Q: What does LAK give for ferroelectric strontium bismuth niobate?
A: The volume is 14.4 Å³ per atom.
Experiment gives it a volume of 13.53 Å³/atom (diffraction).

Task: estimate the r2SCAN0 result for monoclinic lithium carbonate.
Answer: volume 9.5 Å³ per atom
Measurements on it find a volume of 9.74 Å³/atom (diffraction).

Q: What does AM05 give for Er2CdS4 [Fd-3m]?
A: The volume is 24.3 Å³ per atom.
In the lab, it shows a volume of 24.42 Å³/atom (diffraction).

Task: estimate the PBEsol result for delta-dinickel silicide.
Answer: volume 10.6 Å³ per atom
In experiments on Ni2Si (Pnma), the volume is 10.92 Å³/atom (diffraction).

Task: estimate the SCAN result for CsSmGeSe4 [P212121].
Answer: volume 31.9 Å³ per atom
Experiment gives it a volume of 31.04 Å³/atom (298 K, diffraction).

Task: estimate the BLYP result for cubic Laves phase HfCo2.
Answer: volume 14.1 Å³ per atom
In experiments on it, the volume is 13.68 Å³/atom (diffraction).

Task: estimate the r2SCAN+D3 result for orthorhombic neodymium(III) telluride [Pnma, orthorhombic].
Answer: volume 32.4 Å³ per atom
As measured, Nd2Te3 (Pnma) has a volume of 31.72 Å³/atom (153 K, diffraction).

Q: What does PBEsol give for monoclinic K3SmAs2S8 [C2/c, monoclinic]?
A: The volume is 27.4 Å³ per atom.
Measurements on it find a volume of 27.49 Å³/atom (220 K, diffraction).

Task: estimate the HSEsol result for Sc3CrO6 [R-3].
Answer: volume 11.0 Å³ per atom

Q: What does B3LYP give for Mn4Nb2O9 [P-3c1]?
A: The volume is 11.9 Å³ per atom.
In the lab, it shows a volume of 10.96 Å³/atom (diffraction).

Task: estimate the r2SCAN result for hexagonal Lu5Si3 [P63/mcm, hexagonal].
Answer: volume 22.4 Å³ per atom
When Lu5Si3 (P63/mcm) is measured, the volume is 22.35 Å³/atom (diffraction).

Q: What does r2SCANh give for tetragonal tungsten disilicide?
A: The volume is 13.3 Å³ per atom.
In the lab, it shows a volume of 13.48 Å³/atom (diffraction).

Task: estimate the B3LYP result for monazite-type samarium phosphate.
Answer: volume 12.2 Å³ per atom
As measured, it has a volume of 11.76 Å³/atom (diffraction).

Task: estimate the vdW-DF2 result for hexagonal Re2C [P63/mmc, hexagonal].
Answer: volume 12.4 Å³ per atom

Task: estimate the r2SCAN0 result for LiBa4Ta3O12 [P63mc].
Answer: volume 13.7 Å³ per atom
As measured, LiBa4Ta3O12 (P63mc) has a volume of 13.91 Å³/atom (diffraction).

Task: estimate the BEEF-vdW result for corundum-type vanadium(III) oxide [R-3c, rhombohedral].
Answer: volume 10.1 Å³ per atom
In the lab, it shows a volume of 9.88 Å³/atom (diffraction).

Q: What does optB86b-vdW give for HoB2 [P6/mmm]?
A: The volume is 11.8 Å³ per atom.
When it is measured, the volume is 11.85 Å³/atom (diffraction).

Task: estimate the r2SCANh result for rock salt lanthanum monotelluride [Fm-3m, cubic].
Answer: volume 34.0 Å³ per atom
As measured, it has a volume of 33.32 Å³/atom (diffraction).

Q: What does HSE06+D3 give for LaPO4 [P21/c]?
A: The volume is 12.5 Å³ per atom.
In the lab, LaPO4 (P21/c) shows a volume of 12.74 Å³/atom (diffraction).

Q: What does LDA give for hexagonal CeCo3B2 [P6/mmm, hexagonal]?
A: The volume is 10.4 Å³ per atom.
Experimentally, it has a volume of 11.23 Å³/atom (diffraction).

Task: estimate the SCAN result for zircon-type lutetium orthovanadate.
Answer: volume 12.7 Å³ per atom
Measurements on LuVO4 (I41/amd) find a volume of 12.80 Å³/atom (298 K, diffraction).

Task: estimate the BEEF-vdW result for monoclinic Ba2V2Te2O11 [P21/m, monoclinic].
Answer: volume 17.4 Å³ per atom
When it is measured, the volume is 16.18 Å³/atom (293 K, diffraction).

Q: What does MS2 give for rock salt rubidium chloride [Fm-3m, cubic]?
A: The volume is 35.8 Å³ per atom.
Experiment gives RbCl (Fm-3m) a volume of 35.63 Å³/atom (diffraction).

Q: What does PBEsol give for Eu3S4 [I-43d]?
A: The volume is 21.2 Å³ per atom.
Experimentally, it has a volume of 22.14 Å³/atom (diffraction).

Task: estimate the optB86b-vdW result for kagome Fe3Sn2 [R-3m, rhombohedral].
Answer: volume 15.8 Å³ per atom

Q: What does rVV10 give for wurtz-stannite copper zinc silicon sulfide?
A: The volume is 18.6 Å³ per atom.
In experiments on it, the volume is 18.26 Å³/atom (296 K, diffraction).

Q: What does optB88-vdW give for bertrandite (Be4Si2O7(OH)2)?
A: The volume is 9.0 Å³ per atom.
Experimentally, Be4Si2O7(OH)2 (Cmc21) has a volume of 8.94 Å³/atom (diffraction).

Q: What does PBE0 give for NaCl-type rubidium bromide?
A: The volume is 42.3 Å³ per atom.
When it is measured, the volume is 40.65 Å³/atom (diffraction).

Task: estimate the PBE result for cubic lutetium nitride [Fm-3m, cubic].
Answer: volume 13.5 Å³ per atom
When it is measured, the volume is 13.53 Å³/atom (diffraction).

Task: estimate the r2SCAN result for ScRh3 [Pm-3m].
Answer: volume 14.8 Å³ per atom
Experimentally, it has a volume of 14.93 Å³/atom (diffraction).

Task: estimate the rev-vdW-DF2 result for monazite europium phosphate.
Answer: volume 12.1 Å³ per atom
Experiment gives it a volume of 11.57 Å³/atom (diffraction).

Q: What does RPBE give for tetragonal calcium carbide [I4/mmm, tetragonal]?
A: The volume is 16.9 Å³ per atom.
Experiment gives CaC2 (P-1) a volume of 16.32 Å³/atom (diffraction).